First-principles data

- orthorhombic GeSc2SeTe3 in Imm2: DFT-PBEsol lattice constant a 5.709 Å, lattice constant b 5.732 Å, lattice constant c 11.47 Å, density 5.524 g/cm³, mean distance to the nearest neighbour 2.793 Å, shortest distance from Sc to its first shell of neighbours 2.672 Å
- trigonal In4YSc3N8 in P3m1, ε_biax = -1% in the (11-20) plane: SevenNet-0 (machine-learned potential) energy relative to the unstrained cell 1.420 meV/atom, mean in-plane stress, positive in tension -1.419 GPa
- monoclinic InGa2N3 in Cm, [010] axis strained uniaxially by -1%: DFT-PBEsol energy relative to the unstrained cell 0.932 meV/atom, uniaxial stress, positive in tension -2.281 GPa
- monoclinic Nb2AsP in Pc, [100] axis strained uniaxially by -1.5%: DFT-PBE theoretical band gap 0.00 eV
- trigonal AlInGa2O6 in P-3m1: DFT-r2SCAN volume 10.6 Å³/atom
- Co3Pd4Ni3 in Cm, -1.6% uniaxial strain along [100]: DFT-PBEsol theoretical band gap 0.00 eV
- CdZn2Se3 in P3m1: DFT-r2SCAN mean electron effective mass 0.12 m_e
- Fe3Ni in Fm-3m, at 6 GPa: DFT-PBEsol volume 10.8 Å³/atom
- GeTiO3, sheet: r2SCAN+rVV10 hole mass (harmonic mean over directions) 1.254 m_e, mean in-plane Young's modulus of the sheet 126.1 N/m
- rhombohedral zinc silicon nitride (ZnSiN2) in R3m, ε_biax = +1.6% in the (0001) plane: DFT (LDA) lowest optical phonon at the zone centre (negative if imaginary) 169.6 cm⁻¹
- SiSSe in P3m1: r2SCAN+rVV10 theoretical band gap 0.97 eV
- hexagonal WMoSe4 in P-6m2: HSE06@PBE theoretical smallest direct gap 1.673 eV; vs measured: WMoSe4 (alloy, P63/mmc): smallest direct gap 1.6 eV (80 K, reflectance)
- hexagonal Pd2Cd in P63/mmc: DFT-PBEsol volume 16.8 Å³/atom
- rhombohedral InGaAl2O6 in R3: mBJ (remark: doubtful) hole mass (harmonic mean over directions) 2.041 m_e
- InAl3N4 in P3m1, at 2 GPa: GW (G0W0@PBE) theoretical band gap 2.62 eV
- orthorhombic Eu2BN2F in Pnma: PBE+U lattice constant a 11.69 Å, lattice constant b 3.909 Å, lattice constant c 9.173 Å